DFT results

r2SCAN+D4 run on Sb2SiTe4 (space group R-3m, No. 166) finished: magnetic moment per atom = 0.00 Bohr magnetons per atom
DFT (r2SCAN) run on Ti4AlGe6Si (space group Pmm2) finished: magnetic moment per atom = 0.00 Bohr magnetons per atom
DFT (r2SCAN) run on FeCo3Ga4 (space group Im-3m, No. 229) finished: magnetic moment per atom = 0.13 Bohr magnetons per atom
r2SCAN+U run on Ni5GeO4(BO3)2 (space group Pmc21, No. 26) (remark: the magnetic order is undecided) finished: magnetic moment per atom = 0.11 Bohr magnetons per atom
DFT (r2SCAN) run on Ca2SbH (space group P4/nmm, No. 129) finished: magnetic moment per atom = 0.00 Bohr magnetons per atom
r2SCAN+U run on manganese(II) tetrafluoroborate (space group Pnma, No. 62) (remark: the magnetic order is undecided) finished: magnetic moment per atom = 0.00 Bohr magnetons per atom
DFT (r2SCAN) run on La2MoO6 (space group I-42m) finished: magnetic moment per atom = 0.00 Bohr magnetons per atom
r2SCAN+rVV10 run on Cs2SiO2S (space group C2/m, No. 12) finished: magnetic moment per atom = 0.00 Bohr magnetons per atom
r2SCAN+U+rVV10 run on sarcopside-type Ni3(PO4)2 (space group P21/c) (remark: the magnetic order is undecided) finished: magnetic moment per atom = 0.15 Bohr magnetons per atom
hybrid DFT (HSE06) run on ilmenite iron(II) titanate (space group R-3, No. 148) finished: magnetic moment per atom = 0.00 Bohr magnetons per atom
DFT (r2SCAN) run on Tm2Rh3In (space group P-3m1) (remark: 4f moments left out) finished: magnetic moment per atom = 0.00 Bohr magnetons per atom
DFT (r2SCAN) run on Au2ZnGa2 (space group P63/mmc, No. 194) finished: magnetic moment per atom = 0.00 Bohr magnetons per atom
DFT (r2SCAN) run on Sr4CoSbO8 (space group Cmmm, No. 65) finished: magnetic moment per atom = 0.00 Bohr magnetons per atom
DFT (r2SCAN) run on Sc3Cu4Ge4 (space group Immm, No. 71) finished: magnetic moment per atom = 0.00 Bohr magnetons per atom
DFT (r2SCAN) run on Mg8ZnN6 (space group P63/mcm, No. 193) finished: magnetic moment per atom = 0.00 Bohr magnetons per atom
r2SCAN+U run on LiFeSi4O10 (space group P2/c, No. 13) (remark: the magnetic order is undecided) finished: magnetic moment per atom = 0.31 Bohr magnetons per atom
r2SCAN+rVV10 run on K3Au3Bi2 (space group R-3m, No. 166) finished: magnetic moment per atom = 0.00 Bohr magnetons per atom
DFT (r2SCAN) run on V2Si2O7 (space group P-1, No. 2) finished: magnetic moment per atom = 0.00 Bohr magnetons per atom
DFT (r2SCAN) run on Ca3Fe2O7 (space group Cmc21, No. 36) (remark: the magnetic order is undecided) finished: magnetic moment per atom = 0.00 Bohr magnetons per atom
hybrid DFT (HSE06) run on tetragonal zircon BiVO4 (space group I41/amd) finished: magnetic moment per atom = 0.00 Bohr magnetons per atom
DFT (r2SCAN) run on LiZnN (space group F-43m) finished: magnetic moment per atom = 0.00 Bohr magnetons per atom
DFT (r2SCAN) run on Dy2FeCo3 (space group R-3m) (remark: 4f moments left out) finished: magnetic moment per atom = 0.83 Bohr magnetons per atom
DFT (r2SCAN) run on FeAl2Si2 (space group C2/m, No. 12) finished: magnetic moment per atom = 0.00 Bohr magnetons per atom
r2SCAN+U run on pyroxene CaCoGe2O6 finished: magnetic moment per atom = 0.00 Bohr magnetons per atom
DFT (r2SCAN) run on scheelite-type LiBiF4 finished: magnetic moment per atom = 0.00 Bohr magnetons per atom
DFT (r2SCAN) run on Ti6N5 (space group C2/m, No. 12) finished: magnetic moment per atom = 0.00 Bohr magnetons per atom
r2SCAN+U run on SnVO(PO4) (space group P-1, No. 2) finished: magnetic moment per atom = 0.00 Bohr magnetons per atom
r2SCAN+rVV10 run on HgCdTeSe (space group R3m, No. 160) finished: magnetic moment per atom = 0.00 Bohr magnetons per atom
DFT (r2SCAN) run on strontium nitride (space group R-3c, No. 167) finished: magnetic moment per atom = 0.00 Bohr magnetons per atom
HSE06+D3 run on Cd4TeSe3 (space group P-43m, No. 215) finished: magnetic moment per atom = 0.00 Bohr magnetons per atom
DFT (r2SCAN) run on NdNiSn (space group Pnma, No. 62) (remark: 4f moments left out) finished: magnetic moment per atom = 0.00 Bohr magnetons per atom [observed: saturation moment per atom 0.64 μB (single crystal, in a saturating field, along b, 2 K, SQUID magnetometry)]
DFT (r2SCAN) run on SmCu2Sn2 (space group P4/nmm, No. 129) (remark: 4f moments left out) finished: magnetic moment per atom = 0.00 Bohr magnetons per atom